DFT results

| compound | space group | measured | theory | result |
|---|---|---|---|---|
| Cd3(BO3)2 | Pnnm | volume = 11.70 Å³/atom (290 K, diffraction) | r2SCAN | average volume per atom 11.8 A^3/atom |
| Bi(OH)2F | Pmmn | - | r²SCAN+D4 | E<sub>f</sub> -1.48 eV atom⁻¹ |